orthorhombic Sn$_{3}$CoAgAu$_{7}$ (space group Imm2) was studied in HSE06 (remark: doubtful), where its magnetization M equals 0.15 μB/atom.
Within r2SCAN, orthorhombic Cu$_{6}$Ni$_{5}$Mn (space group Immm) is found to have a magnetization M of 0.50 μB/atom.
cubic Ni$_{7}$Ir (space group Fm$\bar{3}$m) was studied in PBEsol (remark: doubtful), where its magnetization M equals 0.50 μB/atom.
Within optB86b-vdW+U+SOC, Gd2CuO4 (space group I4/mmm) (-0.8% uniaxial strain along [100]) is found to have a magnetization M of 1.99 μB/atom.
Within r2SCAN, trigonal NiCo$_{7}$Ir$_{2}$ (space group P3m1) (external pressure of 20 GPa) is found to have a magnetization M of 1.39 μB/atom.
Within optB86b-vdW, tetragonal Al$_{2}$CoPt$_{2}$ (space group I4/mmm) (with the lattice vectors of Ru$_{2}$CoAl$_{2}$) is found to have a magnetization M of 0.31 μB/atom.
Within vdW-DF-cx, tetragonal CoAg$_{2}$SiTe$_{4}$ (space group I$\bar{4}$2m) ((001) in-plane biaxial strain of +2.4%) is found to have a magnetization M of 0.36 μB/atom.
triclinic C$_{20}$H$_{16}$Br$_{4}$FeS$_{8}$Se$_{8}$ (space group P$\bar{1}$) ((010) in-plane biaxial strain of -2.4%) was studied in HSE06+D3(BJ), where its magnetization M equals 0.09 μB/atom.
Within PBEsol+SOC, tetragonal Fe$_{3}$Ta$_{2}$Ti (space group P4/mmm) is found to have a magnetization M of 0.29 μB/atom.
rhombohedral NiTeBr (space group R3m) (with the lattice vectors of RhTeBr) was studied in MGGAC, where its magnetization M equals 0.33 μB/atom.
Within HSE06+D3, C14H20CuF12N2O2 (space group P2/c) is found to have a magnetization M of 0.02 μB/atom.
Within r2SCAN, Ti4FeCu3 (space group P4/mmm) (remark: doubtful) is found to have a magnetization M of 0.28 μB/atom.
monoclinic Au$_{2}$Pd$_{6}$V (space group C2/m) (applied [001]–[010] shear of +3%) was studied in HSE06, where its magnetization M equals 0.22 μB/atom.
hexagonal Fe$_{5}$Si (space group P$\bar{6}$2m) ((0001) in-plane biaxial strain of -0.5%) was studied in r2SCAN, where its magnetization M equals 2.12 μB/atom.
Within r2SCAN, triclinic Cu$_{2}$PbSr$_{3}$O$_{6}$ (space group P1) (C2 site ordering) (remark: doubtful) is found to have a magnetization M of 0.00 μB/atom.
VO$_{2}$(R) was studied in mBEEF, where its magnetization M equals 0.33 μB/atom.
Within PBEsol, cubic VTiBaSrO$_{6}$ (space group F$\bar{4}$3m) (with the lattice vectors of SrBaZrVO$_{6}$) is found to have a magnetization M of 0.09 μB/atom.
Gd2Sn2O7 (space group Fd-3m) (+1.8% shear strain between [110] and [001]) was studied in PBEsol, where its magnetization M equals 1.27 μB/atom.
Within r²SCAN+rVV10, triclinic Cu$_{3}$As$_{2}$O$_{8}$ (space group P$\bar{1}$) (remark: not the ground state) is found to have a magnetization M of 0.23 μB/atom.
triclinic V$_{3}$Se$_{4}$ (space group P$\bar{1}$) (-1.5% strain applied along the [001] axis) was studied in r2SCAN (remark: doubtful: it relaxed to a cell whose proportions differ from the given one's by over 8%), where its magnetization M equals 0.57 μB/atom.
Within r²SCAN+rVV10, orthorhombic NiPt$_{4}$Fe$_{5}$ (space group Pmmm) is found to have a magnetization M of 1.80 μB/atom.
Within r2SCAN, HfTa2VO8 (space group C222) is found to have a magnetization M of 0.23 μB/atom.
rhombohedral Co$_{3}$Mn (space group R$\bar{3}$m) was studied in PBEsol (remark: doubtful), where its magnetization M equals 0.01 μB/atom. As measured, Co0.75Mn0.25 (alloy, Fm-3m) has a saturation moment per atom of 0.5 μB (magnetisation).
Within WC, trigonal OsMnCsO$_{6}$ (space group P$\bar{3}$1m) is found to have a magnetization M of 0.18 μB/atom.